compound & space group & system & functional & result & measured \\
\hline
Tl4HfSnF12 & P-3m1, trigonal & - & HSEsol & calculated minimum vertical band gap 5.349 eV & - \\
GeSi5N8 & Pm & - & PBE+D3(BJ) & calculated minimum vertical band gap 4.085 eV & - \\
Co3Pt2Si10 & I4/mmm, tetragonal & - & LDA & near-Fermi-level density of states (DOS, window half-width ≈ 0.4 eV) 0.234 states/eV per atom & - \\
hafnium germanate (HfGeO4) & Cmmm, orthorhombic & - & r²SCAN & enthalpy of formation -2.80 eV atom⁻¹ & - \\
Zr3Au & Pm-3n & on the lattice of Ta3Au & vdW-DF-cx & near-Fermi-level density of states (DOS, window half-width ≈ 0.2 eV) 0.923 states/eV per atom & - \\
H2MnFeO4 & Pmc2_1, orthorhombic & under 6 GPa & SCAN & calculated electronic band gap 0.00 eV & - \\
FeCoPtNi & Pmmm, orthorhombic & - & SCAN & net magnetic moment μ 1.54 μ_B/atom & FeCoPtNi (alloy, Fm-3m): saturation moment per atom = 1.452 μB (50 K, isothermal magnetization) \\
TaMoS2Se2 & P3m1, trigonal & under 6 GPa & PBE+D3(BJ) & near-Fermi-level density of states (DOS, window half-width ≈ 0.2 eV) 0.453 states/eV per atom & - \\